hexagonal TeZn in P6_3mc, no. 186, +2.25% shear, axes [1-100] and [11-20] / BLYP / calculated Eg^dir 0.924 eV; vs experimental value: TeZn (P63mc): band gap = 2.3 eV (nanostructure, micro-photoluminescence of single nanowires at room temperature)